DFT results

* post-aragonite strontium carbonate: HSE06 average volume per atom 11.9 A^3/atom; vs lab value: SrCO3 (Pnma): volume 12.76 Å³/atom (diffraction)
* Sc2PbTiO6 in #146, (0001) in-plane biaxial strain of +2.4%: r2SCAN lowest ω_opt(Γ) (< 0 if imaginary) 73.02 cm^-1, mean clamped-ion dielectric constant 5.601, zero-frequency electronic refractive index (directional average) 2.367, Δn (ne − no) -0.113
* Ta2NbAsP2 in #38: LDA DOS near EF (about ±0.2 eV) 0.181 states/eV per atom
* RbAlCl6 in P1: r2SCAN (remark: doubtful) hole effective mass mh* harmonically averaged over directions 4.471 m₀
* RbAgH2Br4 in #23: r2SCAN formation energy per atom -0.84 eV atom⁻¹
* RaCaSe2 in R-3m, on the lattice of RaPbSe2: PET-MAD-S 1.6 (machine-learned potential) lowest ω_opt(Γ) (< 0 if imaginary) 68.08 cm^-1
* Ba3MoO6 in #12, (001) in-plane biaxial strain of -0.75%: HISS+SOC theoretical Eg^dir 4.484 eV, energy relative to the unstrained structure 0.686 meV/atom, average in-plane normal stress (+ tensile, − compressive) -0.889 GPa
* Be2SnPbSb4 in #82: PET-OMAD-S (machine-learned potential) transverse sound velocity vt of the polycrystalline aggregate 1.956 km s⁻¹, θD^el 214.0 K
* KGaSnS4 in #82, (001) biaxial strain, ε∥ = +1.5%, ε⊥ = 0: LDA energy relative to the unstrained structure 2.107 meV/atom, average in-plane normal stress (+ tensile, − compressive) 0.843 GPa
* dinickel boride in #140: LAK DOS near EF (about ±0.2 eV) 0.585 states/eV per atom
* RbKNaRhH6 in #156: MS1 average volume per atom 17.5 A^3/atom
* Ag4Zn2Ge in #65: HSE06 theoretical VBM–CBM gap 0.00 eV
* MgHg4STe4 in Imm2, -2% uniaxial strain along [001]: r2SCAN lattice constant a 4.585 Å, lattice parameter b 4.612 Å, cell length c 30.89 Å, density ρ 6.961 g/cc, mean nearest-neighbour distance 2.739 Å, shortest Hg–X distance (X in the first shell) 2.653 Å
* Mg2Si in P-62m: r2SCAN formation energy per atom -0.11 eV atom⁻¹; vs lab value: Mg2Si (cubic, Fm-3m): formation enthalpy -63.59 kJ/mol
* nickel monogermanide in #194: r2SCAN average volume per atom 13.8 A^3/atom; vs lab value: NiGe (Pnma): volume 13.40 Å³/atom (diffraction)
* HfAg5 in P4/mmm, +2% biaxial strain in the (001) plane: PBEsol (remark: without LO-TO splitting) highest-frequency Γ mode without LO–TO splitting 175 cm^-1
* Y2SiSe in I41/amd: PBEsol lowest ω_opt(Γ) (< 0 if imaginary) 93.32 cm^-1
* Hf4N2AsSb in #187: r2SCAN density ρ 12.16 g/cc, mean nearest-neighbour distance 2.423 Å, lattice constant a 3.428 Å, cell length c 12.60 Å, average Hf-site bond length (3 nearest neighbors) 2.295 Å
* AgHfNbO5 in #15: optB88-vdW (remark: doubtful: it includes the strain energy of another functional's geometry) formation energy per atom -2.70 eV atom⁻¹
* SrMgS2O8 in #148, lattice fixed to that of BaMgS2O8: PBE0+SOC theoretical VBM–CBM gap 8.40 eV
* SrLaAg2Sn2 in P-3m1: r2SCAN formation energy per atom -0.63 eV atom⁻¹
* cubic boron nitride: HSE06 theoretical VBM–CBM gap 5.80 eV; vs lab value: band gap 6.4 eV (zincblende, 300 K, indirect)
* Be2Ge2P3Sb in #5: r2SCAN average volume per atom 19.2 A^3/atom
* Ti2W in I4/mmm, -3% biaxial strain in the (001) plane: HISS theoretical VBM–CBM gap 0.00 eV